Calculated properties

We ran PET-OMAD-S (machine-learned potential) on VNbGe4 (C2/m) and found that its compression modulus is 139 GPa.
We ran optB88-vdW on gallium niobate (GaNbO₄) (F-43m) and found that its compression modulus is 86 GPa.
We ran PET-OMat-S (machine-learned potential) on La2Ni8SiGe (Immm) and found that its compression modulus is 133 GPa.
We ran DFT-LDA on KBC (P6₃/mmc) and found that its compression modulus is 133 GPa.
We ran MACE-MPA-0 (machine-learned potential) on HfTaSi2CGe3 (Cm) and found that its compression modulus is 83 GPa.
When Rb₂Ra₂S₃ (C2/m) is calculated with PET-MAD-S 1.6 (machine-learned potential), the compression modulus is 23 GPa.
When RhCdIn (Imma) is calculated with HSE03, the compression modulus is 101 GPa.
We ran PET-OMat-S+D3(BJ) (machine-learned potential) on LiTiRuSb (F-43m) and found that its compression modulus is 151 GPa.
We ran GGA-PBEsol on Y₂NiPtC (P4/mmm) and found that its compression modulus is 132 GPa.
We ran PET-MAD-S 1.6 (machine-learned potential) on In₃Ga₃AlSb₇ (R3m) and found that its compression modulus is 45 GPa.
When CaAgCuSi₂ (I-4m2) is calculated with DFT-LDA, the compression modulus is 102 GPa.
When calcium metaniobate (CaNb₂O₆) (C2/m) is calculated with GGA-PBEsol, the compression modulus is 100 GPa.
When ordered KSe₀.₇₅S₀.₂₅ (P3m1) is calculated with GGA-PBEsol, the compression modulus is 16 GPa.
When hafnium germanate (HfGeO₄) (P2₁2₁2) is calculated with PET-OMat-S (machine-learned potential), the compression modulus is 199 GPa. Measurements on HfGeO4 (I41/a) find a bulk modulus of 242 GPa (high-pressure angle-dispersive powder X-ray diffraction).
When LiAgO (Cmmm) is calculated with HISS, the compression modulus is 85 GPa.
When titanium orthosilicate (TiSiO₄) (Cmmm) is calculated with rigid-ion Morse (force field), the compression modulus is 268 GPa.
When Zr₄CuSnC₂ (P-6m2) is calculated with MACE-MPA-0 (machine-learned potential) (remark: doubtful: the cell is unstable against strain in DFT), the compression modulus is 129 GPa.
When molybdenum monoarsenide (MoAs) (P-6m2) is calculated with r²SCAN, the compression modulus is 196 GPa.
When HfMo₂VC₄ (P4/mmm) is calculated with PET-MAD-S 1.6 (machine-learned potential), the compression modulus is 284 GPa.
We ran SevenNet-l3i5 (machine-learned potential) on Mg₂Hg₂Se₃Te (P3m1) and found that its compression modulus is 39 GPa.
We ran GAM on cesium nitrite (CsNO₂) (C2) and found that its compression modulus is 15 GPa.
When Nb₂TaRh (P4/mmm) is calculated with GGA-PBEsol, the compression modulus is 218 GPa.
We ran PET-MAD-S 1.6 (machine-learned potential) on CuSiP₂ (I-42d) and found that its compression modulus is 93 GPa.
When CuAuAgIn (I-4m2) is calculated with HSE, the compression modulus is 104 GPa.
When Cs₂YLuS₄ (P-3m1) is calculated with GGA-PBEsol, the compression modulus is 46 GPa.
We ran GGA-PBEsol on BaAuZn₂Si (I4mm) and found that its compression modulus is 73 GPa.
When BeCd2ZnTe4 (I-4) is calculated with PET-MAD-S 1.6 (machine-learned potential), the compression modulus is 45 GPa.
When Fr2Na3ICl4 (Cm) is calculated with PET-MAD-S 1.6 (machine-learned potential), the compression modulus is 17 GPa.
When WC-type vanadium mononitride (P-6m2) is calculated with GGA-PBEsol, the compression modulus is 363 GPa. Experimentally, VN (Fm-3m) has a bulk modulus of 267.7 GPa (film, from elastic constants measured by line-focus acoustic microscopy).
When PdCuGa₂ (P4/mmm) is calculated with MACE-MPA-0 (machine-learned potential), the compression modulus is 101 GPa.
We ran GGA-PBEsol on LiTaN2 (I-42d) and found that its compression modulus is 79 GPa.
When CaThF₆ (Fm-3m) is calculated with HISS, the compression modulus is 54 GPa.